Simulation summary

DFT-r2SCAN predicts that cubic lead hafnate (starting from the Pm-3m structure) has an E_form of -2.7 eV per atom.
HSE06@PBE predicts that a sheet of SnSb2S2Te2 (remark: doubtful: the step to a band edge, which was taken from another method's bands, may not hold here) has a calculated minimum direct band gap of 0.451 eV.
DFT-PBEsol gives CrN₅Ta₂V₂ (P3m1) (+0.5% uniaxial deformation along [0001]) a cell volume per atom of 9 Å3/atom.
PET-OMAD-S (machine-learned potential) gives α-molybdenum diboride ((0001) in-plane biaxial strain of -2%) a minimum optical phonon frequency ω_min at the Γ point (imaginary modes negative) of 335.9 cm⁻¹.
MACE-MPA-0 (machine-learned potential) gives Cs₃NbO₈ (I-42m) (remark: without LO-TO splitting) a highest phonon wavenumber at q = 0 (without LO–TO splitting) of 818 cm⁻¹. In the lab, it shows a highest zone-centre phonon of 835 cm⁻¹ (powder, room-temperature Raman).
PET-MAD-S 1.6 (machine-learned potential) predicts that CdHg₄SSe₄ (Imm2) (remark: without LO-TO splitting) has a highest phonon wavenumber at q = 0 (without LO–TO splitting) of 235 cm⁻¹.
PET-MAD-S 1.6 (machine-learned potential) predicts that Pd2In (P63/mmc) (remark: without LO-TO splitting) has a highest phonon wavenumber at q = 0 (without LO–TO splitting) of 201 cm⁻¹.
DFT-r2SCAN predicts that Li₂NbO₆Ta (C2/m) (remark: doubtful: it includes the strain energy of another functional's geometry) has an E_form of -2.8 eV per atom.
DFT-r2SCAN gives GeSi (Imm2) (under biaxial strain of +1% in the (010) plane, other dimensions fixed) an electron band mass of 0.26 mₑ.
DFT-PBE predicts that double perovskite Ba₂CaO₆Te (at 12 gigapascals) has a minimum optical phonon frequency ω_min at the Γ point (imaginary modes negative) of -49.97 cm⁻¹ and an average high-frequency dielectric constant of 4.013.
r²SCAN+rVV10 predicts that CdMgO₄Pb₂ (I4mm) ((001) in-plane biaxial strain of +1.6%) has an electron band mass of 0.37 mₑ.
PET-OMAD-S (machine-learned potential) predicts that InB3Sb4 (R3m) has an E_form of 0.4 eV per atom.
HSE06@PBE gives a free-standing 2D crystal of CdMoO₆Te a calculated minimum direct band gap of 4.838 eV.
DFT-PBEsol predicts that Sc6InN7 (R-3m) has a cell parameter a of 3.188 Å, a length of lattice vector c of 54.35 Å, a calculated density of 5.026 g cm⁻³, an average nearest-neighbor distance of 2.242 Å, a shortest N–X distance (X in the first shell) of 2.220 Å and a distance from N to its farthest first-shell neighbor of 2.298 Å.
DFT-r2SCAN gives Be (P63/mmc) (remark: without LO-TO splitting) a highest phonon wavenumber at q = 0 (without LO–TO splitting) of 714 cm⁻¹.
DFT-PBEsol predicts that α-NaVO3 (C2/c) (+1% biaxial strain in the (100) plane, other dimensions held) (remark: doubtful) has a hole effective mass (harmonic mean over directions) of 4.571 mₑ.
PET-MAD-S 1.6 (machine-learned potential) gives CGe₂Si (P-4m2) (uniaxial [100] strain of +1.5%, laterally clamped) an energy difference ΔE with respect to the unstrained lattice of 2.139 meV per atom and a uniaxial normal stress (compression negative) of 2.798 GPa.
r²SCAN+rVV10 predicts that BN (boron nitride) (P-6m2) has a cell volume per atom of 9 Å3/atom. In the lab, BN (F-43m) shows a volume of 5.91 Å³/atom (diffraction).
DFT-PBE gives Ge2SSe3 (C2) an elastic Debye temperature θD of 178.7 K.
PBE+U gives GeO₄Ti (Cmmm) a calculated E_gap of 1.5 eV.
DFT-PBEsol predicts that GaN₃Sc₂ (Immm) (remark: doubtful: it includes the strain energy of another functional's geometry) has an E_form of -1.4 eV per atom.
DFT-r2SCAN predicts that Pb6Zn2S3Se5 (Pm) has an E_form of -0.7 eV per atom.
DFT-PBE predicts that AlAs₃In₂ (I-4m2) ((110) in-plane biaxial strain of -3.6%) has a minimum optical phonon frequency ω_min at the Γ point (imaginary modes negative) of 44.81 cm⁻¹.
EAM (force field) gives MoTaW₆ (P2/m) ((001) in-plane biaxial strain of -2%) an energy difference ΔE with respect to the unstrained lattice of 21.32 meV per atom and a mean in-plane normal stress in the tension-positive convention of -10.84 GPa.